AgHg$_2$BSe$_4$ (I$\bar{4}$, No. 82), biaxial ε$_∥$ = +1.6%, (001) plane
functional: DFT-r2SCAN
volume: 24.4 Å³/atom

Ti$_4$Ni$_4$In$_2$SbP (I$\bar{4}$, No. 82)
functional: r²SCAN+rVV10
volume: 16.1 Å³/atom

vacancy-ordered double perovskite Cs$_2$TeI$_6$
functional: r²SCAN50
volume: 45.1 Å³/atom

Ag$_2$CdS$_4$ (I4$_1$/a, No. 88)
functional: DFT (LDA)
volume: 19.1 Å³/atom

Sc2Co3Ga (R-3m), at 2.5 GPa
functional: HSE03
volume: 13.6 Å³/atom

BeSe (P4/nmm), +0.5% uniaxial strain along [100]
functional: rVV10
volume: 19.0 Å³/atom

Ta$_4$ZrNbW$_2$Co$_4$ (Amm2, No. 38), biaxial ε$_∥$ = +1.5%, (001) plane
functional: r²SCAN+SOC
volume: 15.4 Å³/atom

HgSe (R3m, No. 160)
functional: PET-MAD-S 1.6 (machine-learned potential)
volume: 29.8 Å³/atom
observed: HgSe (F-43m): volume = 28.15 Å³/atom (diffraction)

TaNbN2 (Amm2)
functional: optB88-vdW
remark: doubtful: the pseudopotential, basis or grid may have caused an error
volume: 10.9 Å³/atom

Mo$_2$Si$_3$C$_5$ (R3m, No. 160)
functional: HISS
volume: 11.0 Å³/atom

Ag$_2$NiGeS$_4$ (I$\bar{4}$, No. 82)
functional: DFT-PBEsol
volume: 19.8 Å³/atom

Cd$_2$ZnSe$_2$Te (Imm2, No. 44)
functional: DFT-PBEsol
volume: 28.0 Å³/atom

B2AsSb (R3m), -3% uniaxial strain along [1-100]
functional: PET-MAD-S 1.6 (machine-learned potential)
volume: 15.6 Å³/atom

TiIrMgAl (F$\bar{4}$3m, No. 216)
functional: DFT-r2SCAN
volume: 15.0 Å³/atom

MgRhPdZn (F-43m)
functional: DFT-PBEsol
volume: 14.0 Å³/atom

CdSiF$_6$ (R$\bar{3}$, No. 148)
functional: DFT (LDA)
volume: 11.4 Å³/atom

Cu$_2$CdTiS$_2$Se$_2$ (Fmm2, No. 42)
functional: DFT-PBEsol
volume: 21.0 Å³/atom

TiNb2B6 (R-3m)
functional: DFT (LDA)
volume: 8.7 Å³/atom

In2Al3P2As3 (R3m)
functional: PET-MAD-S 1.6 (machine-learned potential)
volume: 24.0 Å³/atom

PbO$_2$ (I4$_1$/amd, No. 141), biaxial ε$_∥$ = +3%, (100) plane
functional: PET-MAD-S 1.6 (machine-learned potential)
volume: 16.7 Å³/atom
observed: unstrained PbO2 (P42/mnm): volume = 13.87 Å³/atom (diffraction)

wurtzite CdTe (P63mc)
functional: TM
volume: 34.4 Å³/atom
observed: CdTe (F-43m): volume = 34.01 Å³/atom (diffraction)

AuNiAgIn (F222, No. 22)
functional: vdW-DF-cx
volume: 16.2 Å³/atom

ordered Mo$_{0.75}$W$_{0.25}$O$_3$ (P1, No. 1), biaxial ε$_∥$ = -1.5%, (001) plane
functional: DFT-HSE06
volume: 13.5 Å³/atom

ordered Mg$_{0.5}$Cd$_{0.5}$Se (Cm, No. 8)
functional: DFT (LDA)
volume: 26.1 Å³/atom

rock-salt ZnO
functional: DFT-PBEsol
volume: 9.7 Å³/atom
observed: ZnO (P63mc): volume = 11.90 Å³/atom (293 K, diffraction)

CaRhNi (Imma, No. 74)
functional: r²SCAN+rVV10
volume: 16.0 Å³/atom

ordered Zr$_4$Al$_{0.5}$In$_{0.5}$ (P4/m, No. 83)
functional: r²SCAN+SOC
volume: 22.2 Å³/atom

Sc$_2$SSe$_2$ (Immm, No. 71), external pressure of 1 GPa
functional: mBEEF
volume: 23.4 Å³/atom

Ti$_2$BiSbAs$_2$ (Cm, No. 8)
functional: DFT-HSE06
volume: 19.5 Å³/atom

scheelite LuNbO$_4$, biaxial ε$_∥$ = +0.5%, (001) plane
functional: DFT-r2SCAN
volume: 12.0 Å³/atom

BaAl2Zn2 (I4/mmm)
functional: DFT-r2SCAN
volume: 22.2 Å³/atom

Hg$_3$Al$_3$Sb$_3$SO$_2$ (Cm, No. 8)
functional: r²SCAN+D3(BJ)
volume: 26.4 Å³/atom